At the r2SCAN meta-GGA level, SrTiO3 (space group Imma) shows an average volume per atom of 12.0 Å^3/atom. Experiment gives SrTiO3 (Pm-3m) a volume of 11.91 Å³/atom (diffraction).
At the MACE-MPA-0 (machine-learned potential) level, Ba3CaSb2O (space group P4/mmm) shows a formation energy of -1.19 eV/atom.
According to r2SCAN meta-GGA, HfN (space group P63/mmc, #194) (+2.4% strain applied along the [0001] axis) has a calculated VBM–CBM gap of 0.00 eV. Measurements on unstrained HfN (Fm-3m) find a band gap of 0 eV (a metal, no gap).
According to revPBE, InGa2Al2As5 (space group I-4m2, #119) ((001) biaxial strain, ε = +3%) has an average volume per atom of 26.6 Å^3/atom.
At the MACE-MPA-0 (machine-learned potential) level, Sr2NbZrS2O4 (space group I4/m) shows a lowest q = 0 optical phonon frequency ν_opt (minus sign if imaginary) of -116.4 cm^-1.
According to HSE06 hybrid DFT, rock salt ZnTe has a calculated VBM–CBM gap of 0.00 eV. In experiments on ZnTe (cubic, F-43m), the band gap is 2.2 eV (298 K).
According to PET-OMat-S (machine-learned potential), Sn2CGe (space group P-4m2) (at 4 GPa) has a lowest q = 0 optical phonon frequency ν_opt (minus sign if imaginary) of 71.97 cm^-1.
At the DFT (PBE) level, VNbO4 (space group Cmmm, #65) ((001) biaxial strain, ε = +0.5%) shows a magnetic moment per atom of 0.31 μB/atom.
According to DFT (PBE), K2CuAs (space group Cmcm, #63) has a distance from copper to the furthest atom in its first coordination sphere of 2.357 Å.
According to DFT (PBE), a sheet of SnSeTe has a DOS near E_F (about ±0.2 eV) of 0.724 states/eV per atom.
At the DFT (PBEsol) level, a 2D form of VOBr (in the TiOBr lattice) shows a work function φ of 5.10 eV.
According to DFT (PBEsol), ZrMoO5 (space group I4mm, #107) (pressurized to 8 GPa) has an effective mass of electrons of 0.41 m_e.
At the PBE+D3(BJ) level, ScB7N8 (space group Cm, #8) (+1% strain applied along the [010] axis) shows an E_strained − E_unstrained of 1.955 meV per atom and a uniaxial tensile stress (negative in compression) of 6.826 GPa.
At the RPBE level, PtCu3Al8 (space group C222) (-1% biaxial strain in the (100) plane) shows a DOS near E_F (about ±0.4 eV) of 0.381 states/eV per atom.
According to DFT (PBEsol), a 2D form of HfNI (biaxial strain ε_∥ = +2%) has a CBM depth below vacuum of 4.18 eV.
At the DFT (PBEsol) level, YVO4 (space group I41/amd, #141) (-1.5% strain applied along the [110] axis) shows a strain averaged over the two transverse directions of 0.620 %.